Q: What does SevenNet-0 (machine-learned potential) give for Ba2LiO2Br (No. 166)?
A: The single-crystal elastic constant C44 is 10.40 GPa, the Voigt-Reuss-Hill Poisson ratio ν_VRH is 0.374, the speed of sound (longitudinal, polycrystalline) is 3.620 km s⁻¹, the shear sound speed (polycrystalline) is 1.624 km s⁻¹ and the Debye temperature from elastic constants is 182.2 K.

Task: estimate the MACE-MPA-0 (machine-learned potential) result for V4Cr (No. 166).
Answer: single-crystal elastic constant C44 79.59 GPa, Voigt-Reuss-Hill Poisson ratio ν_VRH 0.389, speed of sound (longitudinal, polycrystalline) 6.622 km s⁻¹, shear sound speed (polycrystalline) 2.819 km s⁻¹ and Debye temperature from elastic constants 404.6 K

Q: What does PBEsol give for In7P4Sb3 (No. 160)?
A: The single-crystal elastic constant C44 is 21.73 GPa, the Voigt-Reuss-Hill Poisson ratio ν_VRH is 0.295, the Vickers hardness predicted by an empirical model is 3.805 GPa, the speed of sound (longitudinal, polycrystalline) is 4.062 km s⁻¹, the shear sound speed (polycrystalline) is 2.189 km s⁻¹ and the Debye temperature from elastic constants is 236.4 K.

Q: What does PET-OMAD-S (machine-learned potential) give for AgInTe2 (No. 115)?
A: The single-crystal elastic constant C44 is 20.22 GPa, the Voigt-Reuss-Hill Poisson ratio ν_VRH is 0.337, the speed of sound (longitudinal, polycrystalline) is 3.161 km s⁻¹, the shear sound speed (polycrystalline) is 1.568 km s⁻¹ and the Debye temperature from elastic constants is 163.1 K.
In the lab, AgInTe2 (I-42d) shows a longitudinal speed of sound of 3.125 km/s (polycrystal, 295 K, ultrasonic pulse-echo), a transverse speed of sound of 1.504 km/s (polycrystal, 295 K, ultrasonic pulse-echo) and a Debye temperature of 156 K (calorimetric, low-temperature heat capacity).

Q: What does MACE-MPA-0 (machine-learned potential) give for Ti2NiGa (No. 123)?
A: The single-crystal elastic constant C44 is 78.71 GPa, the Voigt-Reuss-Hill Poisson ratio ν_VRH is 0.333, the speed of sound (longitudinal, polycrystalline) is 5.520 km s⁻¹, the shear sound speed (polycrystalline) is 2.762 km s⁻¹ and the Debye temperature from elastic constants is 378.5 K.

Q: What does SevenNet-0 (machine-learned potential) give for TlSiO3 (No. 162)?
A: The single-crystal elastic constant C44 is 14.42 GPa, the Voigt-Reuss-Hill Poisson ratio ν_VRH is 0.354, the speed of sound (longitudinal, polycrystalline) is 4.071 km s⁻¹, the shear sound speed (polycrystalline) is 1.936 km s⁻¹ and the Debye temperature from elastic constants is 261.1 K.

Task: estimate the Stillinger-Weber (force field) result for Cd2Zn5Te7 (No. 160).
Answer: single-crystal elastic constant C44 17.11 GPa, Voigt-Reuss-Hill Poisson ratio ν_VRH 0.319, speed of sound (longitudinal, polycrystalline) 3.674 km s⁻¹, shear sound speed (polycrystalline) 1.893 km s⁻¹ and Debye temperature from elastic constants 203.4 K

Q: What does PET-MAD-S 1.6 (machine-learned potential) give for CsScS2 (No. 194)?
A: The single-crystal elastic constant C44 is 23.98 GPa, the Voigt-Reuss-Hill Poisson ratio ν_VRH is 0.262, the speed of sound (longitudinal, polycrystalline) is 4.743 km s⁻¹, the shear sound speed (polycrystalline) is 2.695 km s⁻¹ and the Debye temperature from elastic constants is 301.4 K.

Task: estimate the PET-MAD-S 1.6 (machine-learned potential) result for ordered Zn0.25Hg0.75S0.5Te0.5 (No. 160).
Answer: single-crystal elastic constant C44 12.19 GPa, Voigt-Reuss-Hill Poisson ratio ν_VRH 0.352, speed of sound (longitudinal, polycrystalline) 3.081 km s⁻¹, shear sound speed (polycrystalline) 1.473 km s⁻¹ and Debye temperature from elastic constants 160.6 K

Q: What does PBEsol give for ordered Mg0.2Cd0.8S0.4Te0.6 (No. 160)?
A: The single-crystal elastic constant C44 is 12.30 GPa, the Voigt-Reuss-Hill Poisson ratio ν_VRH is 0.358, the speed of sound (longitudinal, polycrystalline) is 3.552 km s⁻¹, the shear sound speed (polycrystalline) is 1.672 km s⁻¹ and the Debye temperature from elastic constants is 180.5 K.

Q: What does PET-OMAD-S (machine-learned potential) give for HfZr4Ag (No. 123)?
A: The single-crystal elastic constant C44 is 50.34 GPa, the Voigt-Reuss-Hill Poisson ratio ν_VRH is 0.393, the speed of sound (longitudinal, polycrystalline) is 3.798 km s⁻¹, the shear sound speed (polycrystalline) is 1.598 km s⁻¹ and the Debye temperature from elastic constants is 194.3 K.

Q: What does PET-MAD-S 1.6 (machine-learned potential) give for Ru5Ir (P-62m)?
A: The single-crystal elastic constant C44 is 130.8 GPa, the Voigt-Reuss-Hill Poisson ratio ν_VRH is 0.255, the speed of sound (longitudinal, polycrystalline) is 5.796 km s⁻¹, the shear sound speed (polycrystalline) is 3.325 km s⁻¹ and the Debye temperature from elastic constants is 460.2 K.

Q: What does MACE-MPA-0 (machine-learned potential) give for W2AlSb3 (No. 115) (remark: doubtful: the cell is unstable against strain in DFT)?
A: The single-crystal elastic constant C44 is 74.95 GPa and the Voigt-Reuss-Hill Poisson ratio ν_VRH is 0.380.

Q: What does SevenNet-l3i5 (machine-learned potential) give for LaSc3 (No. 187)?
A: The single-crystal elastic constant C44 is 12.22 GPa, the Voigt-Reuss-Hill Poisson ratio ν_VRH is 0.336, the speed of sound (longitudinal, polycrystalline) is 3.712 km s⁻¹, the shear sound speed (polycrystalline) is 1.845 km s⁻¹ and the Debye temperature from elastic constants is 204.9 K.

Q: What does PET-OMAD-S (machine-learned potential) give for YRhCuSi2 (I-4m2)?
A: The single-crystal elastic constant C44 is 75.21 GPa, the Voigt-Reuss-Hill Poisson ratio ν_VRH is 0.312, the speed of sound (longitudinal, polycrystalline) is 5.660 km s⁻¹, the shear sound speed (polycrystalline) is 2.961 km s⁻¹ and the Debye temperature from elastic constants is 393.8 K.

Q: What does PET-MAD-S 1.6 (machine-learned potential) give for ZrW2N3 (No. 155)?
A: The single-crystal elastic constant C44 is 171.4 GPa, the Voigt-Reuss-Hill Poisson ratio ν_VRH is 0.245, the speed of sound (longitudinal, polycrystalline) is 6.525 km s⁻¹, the shear sound speed (polycrystalline) is 3.791 km s⁻¹ and the Debye temperature from elastic constants is 567.6 K.

Q: What does SevenNet-0 (machine-learned potential) give for Ca4Ga2Al (No. 166)?
A: The single-crystal elastic constant C44 is 13.25 GPa, the Voigt-Reuss-Hill Poisson ratio ν_VRH is 0.368, the speed of sound (longitudinal, polycrystalline) is 3.888 km s⁻¹, the shear sound speed (polycrystalline) is 1.774 km s⁻¹ and the Debye temperature from elastic constants is 194.1 K.

Q: What does PET-OMat-S (machine-learned potential) give for CoPbF6 (No. 148)?
A: The single-crystal elastic constant C44 is 31.04 GPa, the Voigt-Reuss-Hill Poisson ratio ν_VRH is 0.107, the speed of sound (longitudinal, polycrystalline) is 2.865 km s⁻¹, the shear sound speed (polycrystalline) is 1.900 km s⁻¹ and the Debye temperature from elastic constants is 249.4 K.

Q: What does MACE-MPA-0 (machine-learned potential) give for TaTi2SiC4 (No. 156)?
A: The single-crystal elastic constant C44 is 50.32 GPa, the Voigt-Reuss-Hill Poisson ratio ν_VRH is 0.339, the speed of sound (longitudinal, polycrystalline) is 6.523 km s⁻¹, the shear sound speed (polycrystalline) is 3.221 km s⁻¹ and the Debye temperature from elastic constants is 460.9 K.

Q: What does PET-OMat-S (machine-learned potential) give for ZrTaNb2Ge2 (P4mm)?
A: The single-crystal elastic constant C44 is 68.93 GPa and the Voigt-Reuss-Hill Poisson ratio ν_VRH is 0.356.

Q: What does PBEsol give for MgZrIrRh (F-43m)?
A: The single-crystal elastic constant C44 is 91.20 GPa, the direction-averaged ω_p is 2.558 eV, the orientation-averaged ρλ product is 37.72 10⁻¹⁶ Ω m², the Voigt-Reuss-Hill Poisson ratio ν_VRH is 0.330, the speed of sound (longitudinal, polycrystalline) is 5.036 km s⁻¹ and the shear sound speed (polycrystalline) is 2.537 km s⁻¹.

Q: What does PET-MAD-S 1.6 (machine-learned potential) give for Mg2Zn5O7 (No. 160)?
A: The single-crystal elastic constant C44 is 36.36 GPa, the Voigt-Reuss-Hill Poisson ratio ν_VRH is 0.361, the speed of sound (longitudinal, polycrystalline) is 6.341 km s⁻¹, the shear sound speed (polycrystalline) is 2.953 km s⁻¹ and the Debye temperature from elastic constants is 434.9 K.

Task: estimate the SevenNet-l3i5 (machine-learned potential) result for LuLaN2 (R-3m).
Answer: single-crystal elastic constant C44 67.38 GPa, Voigt-Reuss-Hill Poisson ratio ν_VRH 0.273, speed of sound (longitudinal, polycrystalline) 5.216 km s⁻¹, shear sound speed (polycrystalline) 2.913 km s⁻¹ and Debye temperature from elastic constants 383.9 K

Q: What does PET-OMAD-S (machine-learned potential) give for NbAl3 (P4/mmm)?
A: The single-crystal elastic constant C44 is 27.84 GPa, the Voigt-Reuss-Hill Poisson ratio ν_VRH is 0.364, the speed of sound (longitudinal, polycrystalline) is 5.774 km s⁻¹, the shear sound speed (polycrystalline) is 2.667 km s⁻¹ and the Debye temperature from elastic constants is 352.3 K.

Q: What does PBEsol give for SrAuH3 (R3m) (remark: doubtful: two programs disagree under PBEsol)?
A: The single-crystal elastic constant C44 is -24.02 GPa.

Task: estimate the PET-OMat-S (machine-learned potential) result for Mg6RhAg (I4/mmm).
Answer: single-crystal elastic constant C44 47.88 GPa, Voigt-Reuss-Hill Poisson ratio ν_VRH 0.283, speed of sound (longitudinal, polycrystalline) 4.757 km s⁻¹, shear sound speed (polycrystalline) 2.618 km s⁻¹ and Debye temperature from elastic constants 322.9 K

Q: What does PET-OMAD-S (machine-learned potential) give for TlPbTeI (No. 160)?
A: The single-crystal elastic constant C44 is 15.39 GPa, the Voigt-Reuss-Hill Poisson ratio ν_VRH is 0.337, the speed of sound (longitudinal, polycrystalline) is 2.321 km s⁻¹, the shear sound speed (polycrystalline) is 1.152 km s⁻¹ and the Debye temperature from elastic constants is 115.5 K.

Q: What does PET-MAD-S 1.6 (machine-learned potential) give for ordered ZnS0.25Te0.75 (No. 156)?
A: The single-crystal elastic constant C44 is 22.34 GPa, the Voigt-Reuss-Hill Poisson ratio ν_VRH is 0.286, the speed of sound (longitudinal, polycrystalline) is 4.021 km s⁻¹, the shear sound speed (polycrystalline) is 2.203 km s⁻¹ and the Debye temperature from elastic constants is 246.1 K.

Task: estimate the PET-OMat-S (machine-learned potential) result for BaCoF6 (R-3m).
Answer: single-crystal elastic constant C44 13.96 GPa, Voigt-Reuss-Hill Poisson ratio ν_VRH 0.333, speed of sound (longitudinal, polycrystalline) 3.932 km s⁻¹, shear sound speed (polycrystalline) 1.967 km s⁻¹ and Debye temperature from elastic constants 270.8 K

Task: estimate the PET-OMat-S (machine-learned potential) result for Ca4BiSe2I (No. 139).
Answer: single-crystal elastic constant C44 17.49 GPa, Voigt-Reuss-Hill Poisson ratio ν_VRH 0.237, speed of sound (longitudinal, polycrystalline) 3.895 km s⁻¹, shear sound speed (polycrystalline) 2.286 km s⁻¹ and Debye temperature from elastic constants 240.9 K

Task: estimate the PBEsol result for Cs2CaBr2I2 (No. 139).
Answer: single-crystal elastic constant C44 2.64 GPa, largest normal-mode wavenumber at the simulation cell's Brillouin-zone center 211.4 cm-1, Voigt-Reuss-Hill Poisson ratio ν_VRH 0.313, speed of sound (longitudinal, polycrystalline) 2.405 km s⁻¹, shear sound speed (polycrystalline) 1.255 km s⁻¹ and Debye temperature from elastic constants 119.5 K

Task: estimate the SevenNet-0 (machine-learned potential) result for ordered Mg0.25Cd0.5Zn0.25S (No. 160).
Answer: single-crystal elastic constant C44 16.05 GPa, Voigt-Reuss-Hill Poisson ratio ν_VRH 0.348, speed of sound (longitudinal, polycrystalline) 4.627 km s⁻¹, shear sound speed (polycrystalline) 2.231 km s⁻¹ and Debye temperature from elastic constants 259.2 K